* orthorhombic Co₂Ag₃Ru₃ intermetallic (Amm2, orthorhombic): DFT (LDA) (remark: doubtful: it includes the strain energy of another functional's geometry) formation energy 0.45 eV/atom
* orthorhombic niobium titanium molybdenum selenide Nb₂TiMoSe₈ (Pmm2, orthorhombic): PET-OMat-S (machine-learned potential) (remark: doubtful: it includes the strain energy of another functional's geometry) formation energy -0.80 eV/atom
* rhombohedral In₄Ga₃P₅Bi₂ (R3m, rhombohedral): DFT-PBEsol formation energy -0.03 eV/atom
* monoclinic La₃Ag₂NiGa₂Sn (Cm, monoclinic): DFT-PBEsol formation energy -0.51 eV/atom
* monoclinic lead lanthanum niobium oxide Pb₂LaNbO₆ (C2/m, monoclinic): vdW-DF2 formation energy -2.63 eV/atom
* orthorhombic iron silicide Fe₁₁Si (Cmmm, orthorhombic), ferromagnetic: AM05 (remark: doubtful: it includes the strain energy of another functional's geometry) formation energy -0.14 eV/atom
* cubic NbWMn₂ intermetallic (Fm3̄m, cubic): DFT-PBEsol formation energy -0.03 eV/atom
* MnSTe (F-43m): DFT-PBEsol formation energy -0.57 eV/atom
* cubic Ga₄P₃N (Pm3̄m, cubic): DFT-PBEsol formation energy 0.15 eV/atom
* tetragonal hafnium zirconium lead oxide Hf₂ZrPbO₈ (P4̄2m, tetragonal): TPSS formation energy -2.86 eV/atom
* Cs5CoSeO2 (P4/mmm): DFT-HSE06 (remark: doubtful: it includes the strain energy of another functional's geometry) formation energy -1.16 eV/atom
* trigonal VWSiC₃ (P3m1, trigonal): DFT-PBEsol formation energy 0.23 eV/atom
* tetragonal Fe₄MnPdPt₄Ni₂ (P4mm, tetragonal): DFT-r2SCAN formation energy -0.26 eV/atom
* monoclinic HgZnSeTe (Cc, monoclinic): DFT-r2SCAN formation energy -0.45 eV/atom
* tetragonal SrAg₂GeSi (I4mm, tetragonal): MS-PBEl formation energy -0.32 eV/atom
* 2H-tantalum disulphide (P6₃/mmc, hexagonal): r2SCAN+D3(BJ) formation energy -1.28 eV/atom [measured: formation enthalpy -354 kJ/mol (powder, Kubaschewski's thermochemical tables)]